Computed values

When InGeTe3 (P-31m) is calculated with SG4 (remark: doubtful), the hole mass (harmonic mean over directions) is 0.398 m_e.

When a neutral gold-site vacancy ($\mathrm{V_{Au}}$) in Cu$_4$Au (C2/m, monoclinic) (simulation box of 30 atoms) is calculated with DFT-r2SCAN, the mean outward shift of the defect site's first shell of neighbours is -0.077 Å and the largest shift of a host atom is 0.094 Å.

We ran DFT-r2SCAN on niobium replacing lanthanum ($\mathrm{Nb_{La}}$) in anti-ThCr2Si2-type BiLa$_2$O$_2$ (25% Nb doping) and found that its density of states within about 0.4 eV of the Fermi level is 0.400 states/eV per atom.

We ran DFT-PBEsol on NbTaN$_2$ (P3m1, trigonal) and found that its density of states within about 0.4 eV of the Fermi level is 0.202 states/eV per atom, its shear modulus (Hill average) is 221.3 GPa, its Young's modulus (Hill average) is 549.1 GPa, its elastic constant C11 is 650.9 GPa, its elastic constant C12 is 230.5 GPa and its elastic constant C13 is 184.9 GPa.

We ran DFT-HSE06 on Al$_4$NiCo$_5$Ta$_2$ (I4/mmm, tetragonal) and found that its volume is 12.1 Å³ per atom.

We ran SevenNet-0 (machine-learned potential) on PbSr$_3$O$_4$ (Pm$\bar{3}$m, cubic) and found that its elastic Debye temperature is 314.9 K.

When KCsSiH$_6$ (F$\bar{4}$3m, cubic) is calculated with DFT-PBEsol, the hole mass (harmonic mean over directions) is 1.414 m_e, the shear modulus (Hill average) is 9.32 GPa, the Young's modulus (Hill average) is 23.99 GPa, the elastic constant C11 is 31.81 GPa and the elastic constant C12 is 12.31 GPa.

We ran DFT-r2SCAN on the (10-10) surface of C14 TiCr2 (P63/mmc) (4.2 Å film) and found that its work function is 3.89 eV.

We ran DFT (LDA) on a (100) surface slab of TaMg$_2$N$_3$ (thickness ≈ 10 Å, indexed as {11-20} in the underlying hexagonal cell, Zn substituted for the outermost Mg) and found that its electron affinity is 3.88 eV.

When rock-salt SnTe (Fm-3m) is calculated with r2SCAN+rVV10, the shear modulus (Hill average) is 32.18 GPa, the Young's modulus (Hill average) is 78.52 GPa and the Poisson's ratio (Hill average) is 0.220. When it is measured, the shear modulus is 20.8 GPa (isotropic average of measured elastic constants), the Young's modulus is 51.2 GPa (ultrasonic pulse echo) and the Poisson's ratio is 0.267 (isotropic average of measured elastic constants).

We ran r2SCAN+SOC on a neutral platinum-on-magnesium antisite defect ($\mathrm{Pt_{Mg}}$) in L12 Pt$_3$Mg (simulation box of 32 atoms) and found that its density of states within about 0.4 eV of the Fermi level is 0.758 states/eV per atom.

When Zn$_2$HgMgSe$_4$ (Cm, monoclinic) is calculated with DFT-r2SCAN, the mean electron effective mass is 0.12 electron masses.